Computed values

formula; symmetry; system; functional; remark; mean atomic volume [Å^3/atom]; expt.
B₂Al₃N₃P₂; R3m; -; optPBE-vdW; -; 11.7; -
chalcopyrite Ga₀.₅Al₀.₅As; -; -; r2SCAN; -; 22.8; -
Cs₂NbF₄; I4/mmm; -; HSE06; -; 21.2; -
HfGeSe; P4/nmm; -; r2SCAN+rVV10; -; 18.6; volume = 18.61 Å³/atom (diffraction)
V₃Mo₃Sn₂; R32; -; HSEsol; -; 15.1; -
TiMoAgAl; Pmmm; -; SevenNet-0 (machine-learned potential); doubtful: it relaxed to a cell whose proportions differ from the given one's by over 8%; 15.7; -
TiIr; Cmmm; (001) plane strained biaxially by +0.75%; r2SCAN; -; 15.0; unstrained TiIr (P4/mmm): volume = 15.21 Å³/atom (diffraction)
Ca2SnO4; P21/m; at 4 GPa; PBEsol; -; 14.7; Ca2SnO4 (Pbam) at ambient pressure: volume = 13.02 Å³/atom (diffraction)
Zn₄O₃S; I4̄2m; external pressure of 12 GPa; r2SCAN; -; 12.4; -
Y3LuAl4; Im-3m; -; r2SCAN; -; 22.9; -
IrCoAl2; Fm-3m; -; HISS; -; 12.2; -
Ca4AsSbO; I4mm; -; LDA; -; 22.7; -